compound & space group & system & functional & remark & ω$_{max}$(Γ) [cm⁻¹] & measured \\
\hline
FeAsCl & Pmn2$_{1}$ & at a pressure of 7.5 GPa & DFT (PBEsol) & without LO-TO splitting & 401 & - \\
wurtzite BAs & P63mc & - & GFN1-xTB (tight binding) & without LO-TO splitting & 710 & BAs (zinc blende, F-43m): highest zone-centre phonon = 698 cm⁻¹ (single crystal, 294 K, Raman spectroscopy) \\